First-principles data

Formula, Space group, Case, experiment, Functional, Remark, Result
CeRuGe5, I4/mcm, -, -, r²SCAN, -, highest magnetic moment on any atom 0.83 Bohr magnetons; μ0M 0.00 T; magnitude of the spin polarisation P at the Fermi energy 0.00 %; magnetic energy difference ΔE = E_other − EFM (lowest-energy other order) -15 meV per magnetic atom
LiCrGe2O6, C2/c, -, -, r²SCAN+U, -, bulk elastic modulus 117 GPa
MnSn(BO3)2, R-3, -, "saturation moment per atom = 0.502 μB (powder, in a saturating field, 1.8 K, saturation magnetization in fields up to 14 T)", r²SCAN+U, -, highest magnetic moment on any atom 4.33 Bohr magnetons; μ0M 0.00 T; magnetic energy difference ΔE = E_other − EFM (lowest-energy other order) -1 meV per magnetic atom
HfP2S6, Fdd2, (110) surface, -, r²SCAN, -, ionisation energy 6.18 eV
Cr2LaSi2C, No. 123, -, -, r²SCAN, -, heat of formation -0.42 eV per atom
A15 SnMo3, -, -, -, the RPA on formation and cohesion (on r²SCAN's orbitals), from white Sn, random-phase-approximation (RPA) formation energy -0.03 eV per atom
MnTe, No. 216, -, "MnTe (F-43m): bulk modulus = 37 GPa (film, from Brillouin-scattering elastic constants)", r²SCAN+rVV10, -, bulk elastic modulus 42 GPa
RuNd6O12, No. 148, -, -, r²SCAN, -, heat of formation -3.09 eV per atom
SnP2S6, R3, -, -, AMSET (on r²SCAN's bands), -, electron mobility in the cell 46.5 cm² V⁻¹ s⁻¹; μp in the cell 14.8 cm² V⁻¹ s⁻¹
Ni4CoRa2Ge4, No. 12, -, -, r²SCAN, -, V/N 20.1 Å³/atom
NbTi2Si, No. 86, -, -, r²SCAN, -, shear modulus of elasticity 86 GPa; modulus of elasticity 218 GPa
δ-MoN, No. 186, -, "band gap = 0 eV (hexagonal, ordered, a metal, no gap)", r²SCAN, -, calculated electronic band gap 0.00 eV
Si3As4, P-43m, (100) surface, -, r²SCAN, -, ionisation energy 5.14 eV
AlMg2Sm3, No. 123, (103) facet, -, r²SCAN, -, surface formation energy 0.99 J m⁻²
ZnAlON, Pmn21, -, -, r²SCAN, -, V/N 11.0 Å³/atom
K3I2Br, No. 164, -, -, AFQMC on cohesion (with the RPA's size correction), -, cohesive energy from auxiliary-field quantum Monte Carlo 2.96 eV per atom; proportion of the cohesion energy arising from correlation effects 26 %